{"formula": "rhombohedral ZrTe2 (zirconium(IV) telluride)", "sg": "R-3m", "xc": "rVV10", "density of states within about 0.2 eV of the Fermi level [states/eV per atom]": 0.303, "mean Fermi velocity [10⁵ m/s]": 4.525}
{"formula": "Fe3Ge", "sg": "Pm-3m", "experiment": "ordered moment 2.2 μB (for Fe, magnetization and Mossbauer spectroscopy)", "xc": "GGA-PBEsol", "density of states within about 0.4 eV of the Fermi level [states/eV per atom]": 0.924, "spin polarisation near the Fermi level [%]": -52.07, "largest spin moment on one atom [μB]": 2.142}